Calculations on Rh2BeGe in Fm-3m, no. 225 with DFT-r2SCAN yield an enthalpy of formation of -0.59 eV atom⁻¹.
Calculations on USb2 in P4/nmm with DFT-r2SCAN yield an enthalpy of formation of -0.55 eV atom⁻¹. In the lab, it shows a formation enthalpy of -175.7 kJ/mol, or -0.6071 eV/atom (298.15 K, National Bureau of Standards evaluation of thermochemical data).
Calculations on BaAgBi in P63/mmc, no. 194 with DFT-PBE yield an enthalpy of formation of -0.68 eV atom⁻¹.
Calculations on diamminecadmium chloride (Cd(NH3)2Cl2) in Cmm2, no. 35 with r2SCAN+rVV10 yield an enthalpy of formation of -0.74 eV atom⁻¹. In the lab, Cd(NH3)2Cl2 (Cmmm) shows a formation enthalpy of -152 kcal/mol (298 K).
Calculations on HfZrGe2 in P21/m with DFT-r2SCAN yield an enthalpy of formation of -0.79 eV atom⁻¹.
With r2SCAN+rVV10, we obtain for BaPtZn in P63/mmc, no. 194 an enthalpy of formation of -0.70 eV atom⁻¹.
With DFT-r2SCAN, we obtain for RbNdO2 in R-3m, no. 166 an enthalpy of formation of -2.80 eV atom⁻¹.
Calculations on SmPt2Si2 in I4/mmm, no. 139 with DFT-r2SCAN yield an enthalpy of formation of -1.11 eV atom⁻¹.
Calculations on 2H-MoSe2 in P63/mmc with optB86b-vdW yield an enthalpy of formation of -0.68 eV atom⁻¹. Measurements on MoSe2 (P63/mmc) find a formation enthalpy of -234.2 kJ/mol (powder, 298.15 K, fluorine-combustion calorimetry).
Calculations on Tl2Cu2ThSe4 in C2/m with r2SCAN+rVV10 yield an enthalpy of formation of -0.92 eV atom⁻¹.
With DFT-r2SCAN, we obtain for BaErCu3Zn in P3m1, no. 156 an enthalpy of formation of -0.19 eV atom⁻¹.
With DFT-r2SCAN, we obtain for Li3ZnInS4 in Pmn21, no. 31 an enthalpy of formation of -1.16 eV atom⁻¹.
Calculations on Hf4N5 in I4/m with DFT-r2SCAN yield an enthalpy of formation of -1.85 eV atom⁻¹.
With DFT (LDA), we obtain for CsBaInTe3 in P21/m, no. 11 an enthalpy of formation of -0.98 eV atom⁻¹.
Calculations on Rb3GaTe3 in C2/m, no. 12 with DFT-r2SCAN yield an enthalpy of formation of -1.06 eV atom⁻¹.
With DFT-r2SCAN, we obtain for ThCuAs2 in P4/nmm, no. 129 an enthalpy of formation of -0.91 eV atom⁻¹.
With vdW-DF-cx, we obtain for ScHF in R-3m an enthalpy of formation of -2.10 eV atom⁻¹.
Calculations on BaZnCl4 in Pnna, no. 52 with r2SCAN+rVV10 yield an enthalpy of formation of -2.23 eV atom⁻¹.
With DFT-r2SCAN, we obtain for DyIr3B2 in P6/mmm an enthalpy of formation of -0.77 eV atom⁻¹.
With DFT-PBE, we obtain for IrPdCuSn in F-43m, no. 216 an enthalpy of formation of -0.18 eV atom⁻¹.
With DFT-r2SCAN, we obtain for ScTi10As12 in P3m1, no. 156 an enthalpy of formation of -1.03 eV atom⁻¹.
Calculations on BaSrFe2O6 in R-3m, no. 166 with r2SCAN+U yield an enthalpy of formation of -2.19 eV atom⁻¹.
Calculations on zirconium pyroarsenate (ZrAs2O7) in C2/c, no. 15 with DFT-r2SCAN yield an enthalpy of formation of -2.04 eV atom⁻¹.
Calculations on Ir2B2O in I4/mmm with DFT-PBE yield an enthalpy of formation of -0.60 eV atom⁻¹.
Calculations on Sm2YbCF4 in R-3m, no. 166 with DFT-r2SCAN yield an enthalpy of formation of -3.16 eV atom⁻¹.
With DFT-r2SCAN, we obtain for Th2Zn3Sb3N2 in Imm2, no. 44 an enthalpy of formation of -0.91 eV atom⁻¹.
With DFT (LDA), we obtain for YRu2P2 in I4/mmm, no. 139 an enthalpy of formation of -1.13 eV atom⁻¹.
Calculations on neptunium trioxide (NpO3) in I4/mcm, no. 140 with DFT-r2SCAN yield an enthalpy of formation of -2.94 eV atom⁻¹.
With DFT-r2SCAN, we obtain for Mn16Al26Pb5 in P4/mmm an enthalpy of formation of -0.22 eV atom⁻¹.
With r2SCAN+rVV10, we obtain for ThSb2Te in Cmcm, no. 63 an enthalpy of formation of -0.86 eV atom⁻¹.
With DFT-PBE, we obtain for CsPa2As3 in P-3m1, no. 164 an enthalpy of formation of -0.86 eV atom⁻¹.
With DFT-PBE, we obtain for rock-salt zirconium carbide an enthalpy of formation of -0.86 eV atom⁻¹. Measurements on ZrC (Fm-3m) find a formation enthalpy of -47.7 kcal/mol (298 K).